| formula | space group | method | mean atomic volume [Å³/atom] | experiment |
|---|---|---|---|---|
| TiW₂NiB₃ | Cmcm | r2SCAN+rVV10 | 10.2 | - |
| YCuGe₂ | Cmcm | DFT-r2SCAN | 18.4 | - |
| Pt3Tl4 | R-3m | DFT-r2SCAN | 23.1 | - |
| PtCdPb | F4̄3m | DFT-r2SCAN | 23.5 | - |
| perite PbBiO₂Cl | - | DFT-r2SCAN | 19.7 | volume 19.49 Å³/atom (diffraction) |
| zinc antimonite | P4₂/mbc | r2SCAN+rVV10 | 15.2 | volume 15.28 Å³/atom (diffraction) |
| Sc₂CrO₆ | C2/c | DFT-r2SCAN | 11.2 | - |
| ZnSb₂O₃Cl₂ | Pnma | optB86b-vdW | 19.2 | volume 19.29 Å³/atom (298 K, diffraction) |
| barylite-1O (BaBe₂Si₂O₇) | - | DFT-r2SCAN | 11.2 | volume 11.16 Å³/atom (293 K, diffraction) |
| dimagnesium titanate | P4₁22 | r2SCAN+rVV10 | 10.6 | - |
| Y₆TeO₁₂ | R3̄ | DFT-r2SCAN | 13.6 | - |
| NaAgSc₂S₄ | C2/m | DFT-r2SCAN | 19.8 | - |
| LiNbCo₂ | I4/mmm | DFT-r2SCAN | 12.7 | - |
| KTlWO4 | P212121 | r2SCAN+rVV10 | 18.4 | - |
| La₂BeSi₃ | P6̄m2 | DFT-r2SCAN | 20.9 | - |
| LiMg₂Pt₃Sb₃ | Imm2 | DFT-r2SCAN | 20.3 | - |
| CuHS | Pmn2₁ | r2SCAN+D4 | 14.3 | - |
| CaTeBrF | P4/nmm | r2SCAN+rVV10 | 24.0 | - |
| Li2Pt2ZnGe2 | Pmm2 | DFT-r2SCAN | 15.2 | - |
| YbMgGa | P6̄2m | DFT-r2SCAN | 22.9 | - |
| WReAl | P4/nmm | DFT-r2SCAN | 14.9 | - |
| Li₄Al₂Si | R3̄m | DFT-r2SCAN | 15.3 | - |
| PdSiS | Pca2₁ | r2SCAN+rVV10 | 16.3 | - |
| Ge₃Se₂Br₂ | Pc | r2SCAN+rVV10 | 25.7 | - |